DFT results

MACE-MPA-0 (machine-learned potential) predicts that orthorhombic Ga₂Co₃B₂ in Cmmm has a formation energy of -0.23 eV per atom. r²SCAN+D3(BJ) gives orthorhombic SiSe₂ in Ibam (at 6 GPa) a median energy of the optical transitions of 6.171 eV. GGA-PBEsol predicts that triclinic Co₂Gd₂B₃C in P1 (at 3 GPa) has a net magnetic moment of 1.73 μB per atom. r²SCAN gives SiGe in P4122 a computed smallest direct gap of 0.628 eV. HSE06 predicts that trigonal CuTlBrI in P3m1 has a formation energy of -0.63 eV per atom. r²SCAN gives trigonal PbFe₂Ba₃O₉ in P3̄m1 a lattice constant a of 5.729 Å, a lattice constant c of 7.035 Å, a density of 7.266 g/cm³ and a mean distance to the nearest neighbour of 2.138 Å. MS-B86bl gives cubic VSrF₆ in Fm3̄m (with the lattice vectors of SrMoF₆) a net magnetic moment of 0.12 μB per atom. GGA-PBEsol gives hexagonal Cu₂Ba₂PAs in P6̄m2 ((101̄0) plane strained biaxially by +3%, remaining dimensions unchanged) a computed band gap of 0.00 eV. GGA-PBEsol predicts that In4BAs3Sb2 in Cm has a volume of 27.0 Å³ per atom. LDA gives Mn3IrCu2Al3 in P-62m (at 12 GPa) a net magnetic moment of 1.02 μB per atom. r²SCAN predicts that monoclinic SnZnAg₂SeTe₃ in Cm has a volume of 30.6 Å³ per atom. PET-MAD-S 1.6+D3(BJ) (machine-learned potential) predicts that BNH2 in P43212 (at 0.5 GPa) has a volume of 9.0 Å³ per atom. Measurements on BNH2 (P43212) at ambient pressure find a volume of 10.14 Å³/atom (diffraction). r²SCAN+SOC predicts that hexagonal Ti₇P₃ in P6₃mc (with the lattice vectors of Sc₇P₃) has a density of states within about 0.4 eV of the Fermi level of 1.197 states/eV per atom. r²SCAN gives monoclinic In₂Ru₈Sc₅Hf in P2/m a lattice constant a of 7.816 Å, a lattice constant b of 4.530 Å, a lattice constant c of 7.851 Å, a density of 9.141 g/cm³, a mean distance to the nearest neighbour of 2.741 Å and a β of the conventional cell of 109.6 °. WC predicts that orthorhombic LaSr₃Se₄ in Cmmm (remark: doubtful: it includes the strain energy of another functional's geometry) has a formation energy of -2.15 eV per atom. GW (G0W0@r²SCAN) gives C4H5NO4S in P-1 a computed smallest direct gap of 6.691 eV. rVV10 predicts that tetragonal Ru₃V₅ in P4/mmm ((001) plane strained biaxially by +1.5%) has a density of states within about 0.2 eV of the Fermi level of 1.187 states/eV per atom, an energy relative to the unstrained cell of 7.412 meV/atom and a mean in-plane stress, positive in tension of 5.756 GPa. MGGAC predicts that tetragonal Fe₂CrCSn in P4/mmm ((001) plane strained biaxially by +1%) has a density of states within about 0.2 eV of the Fermi level of 0.713 states/eV per atom, a spin polarisation near the Fermi level of -42.50 % and a largest spin moment on one atom of 2.116 μB. r²SCAN predicts that rhombohedral Al₄Cu₂Fe in R3̄m has a density of 5.094 g/cm³, a mean distance to the nearest neighbour of 2.444 Å, a lattice constant a of 4.080 Å, a lattice constant c of 19.74 Å and a shortest distance from Cu to another atom of 2.427 Å. r²SCAN gives orthorhombic Al₂Rh₃IrW₂ in Cmcm a formation energy of -0.66 eV per atom. LDA gives cubic AlAgPdHf in F4̄3m a volume of 16.2 Å³ per atom. r²SCAN+rVV10 gives ZnSnSeTe in P3m1 a density of 5.543 g/cm³, a mean distance to the nearest neighbour of 2.657 Å, a lattice constant a of 4.116 Å, a lattice constant c of 15.95 Å and a mean distance from the Zn site to its 4 nearest neighbours of 2.558 Å. vdW-DF3-opt1 gives hexagonal Cu₁₁Ir in P6̄2m a density of states within about 0.4 eV of the Fermi level of 0.428 states/eV per atom. GGA-PBEsol predicts that tetragonal AlSiTaO₆ in P4₂nm has a hole mass (harmonic mean over directions) of 1.683 m_e. HSE06+D3(BJ) predicts that orthorhombic C₄H₁₀N₂O₄ in Pccn ((010) plane strained biaxially by -2%) (remark: doubtful) has a hole mass (harmonic mean over directions) of 7.229 m_e. MS1 predicts that trigonal V₄Si₂CN in P3̄m1 has a formation energy of -0.59 eV per atom. mBEEF gives orthorhombic CaSrBa₂S₄ in Imma (remark: doubtful: it includes the strain energy of another functional's geometry) an energy relative to the P2/m order of -0.027 meV/atom. MACE-MPA-0 (machine-learned potential) gives tetragonal CoErC in P4₂/mmc (-0.8% strain applied along the [100] axis) a volume of 14.6 Å³ per atom. GGA-PBEsol predicts that orthorhombic CrRuSb₂ in Pmc2₁ (spin-parallel state) has a net magnetic moment of 0.72 μB per atom. SCAN gives dimorphite (As₄S₃) ((001) plane strained biaxially by -0.5%) a computed smallest direct gap of 2.315 eV. optPBE-vdW predicts that rhombohedral Ag₂Te₃ in R3̄m has a density of states within about 0.2 eV of the Fermi level of 0.602 states/eV per atom. PET-OMat-S (machine-learned potential) predicts that trigonal Al₂Cu₃FeHf₂ in P3m1 (remark: without LO-TO splitting) has a highest zone-center phonon frequency of 336 cm⁻¹.